Simulation summary

wurtzite-derived Zn2SbN3 in Cmc21 | HSE06 | a-axis lattice thermal conductivity at 300 K (BTE, HSE06): 29.65 W/mK | HSE06 phonon thermal conductivity in the b direction at 300 K from Boltzmann transport theory: 34.40 W/mK | κL,c (300 K, BTE, HSE06): 41.54 W/mK | MFP below which phonons contribute 50% of κ_lat at 300 K (HSE06, BTE): 227.5 nm | average lattice thermal conductivity without isotope scattering at 300 K from the Boltzmann transport equation using HSE06: 37.21 W/mK | four-phonon scattering rate normalized to the total rate for heat-carrying phonons at 300 K (BTE at the HSE06 level): 5.7 %
spinel CdIn2O4 in Fd-3m | HSE06 | calculated bandgap: 2.5 eV
chalcopyrite AgGaSe2 in #122, carriers: holes, per-atom: 0.1 | r2SCAN | r2SCAN superconducting transition temperature at a doping of 0.1 holes per atom: 0.2 K | Tc (anisotropic, r2SCAN, 0.1 holes/atom): 0.3 K | r2SCAN electron-phonon coupling constant λ at a doping of 0.1 holes per atom: 0.38 | Allen–Dynes log-average phonon frequency (0.1 holes/atom, r2SCAN): 8.2 meV
(1 1 2) LaCoSb2 surface in #129 | r2SCAN | surface energy: 0.9 J/m^2
wurtzite LiCl, start: r²SCAN | GW (G0W0 from r2SCAN) | calculated bandgap: 9.4 eV [experiment: LiCl (rock salt, Fm-3m): band gap 9.4 eV (mostly low-temperature values)]
CdZn4O5 in #119 | r2SCAN | calculated density: 5.99 g/cm³ | energy relative to the most stable decomposition products: 38 meV/atom | cohesive energy (E_coh): 3.64 eV/atom
Sr6ScAl(BO3)6 in #148 | r2SCAN0 | calculated bandgap: 8.1 eV
D023 MnPd3 | PBEsol | largest phonon-limited transport spin polarisation along any direction: 0.00 % | magnitude of the average transport spin polarization (electron–phonon scattering only): 0.00 % | electron-phonon resistivity at 300 K along the direction of highest conductivity: 12.48 uOhm cm
GaAlN2 in #156 | r2SCAN | calculated density: 4.75 g/cm³ | energy relative to the most stable decomposition products: 9 meV/atom | cohesive energy (E_coh): 5.13 eV/atom
MoCuZn2 in #123, spin-orbit: if heavy | r2SCAN | Allen-Dynes logarithmic average frequency ωln (r2SCAN, any SOC correction included): 18.3 meV | λ⟨ω²⟩: 69 meV²
TmVO4 in I41/amd | PBEsol (remark: 4f levels left out) | calculated bandgap: 2.9 eV [experiment: band gap 3.7 eV (optical measurement)]
Ge5Se6 in C2/m | r2SCAN+rVV10 | formation enthalpy: -0.2 eV/atom
CrTiVS4 in #8 | r2SCAN | largest site-resolved magnetic moment: 2.61 μB | net magnetization: 0.00 T | E(lowest non-FM order) − E(FM): -33 meV per magnetic atom
Hf4N3 in #139 | isotropic Eliashberg theory in r2SCAN | Tc (iso. Eliashberg, r2SCAN): 5.7 K
(1 1 4) FeAl3Si2 surface in #108, nonmagnetic calculation | r2SCAN | surface energy: 1.4 J/m^2
CuCdAlTe3 in #122 | r2SCAN+rVV10 | bulk elastic modulus: 53 GPa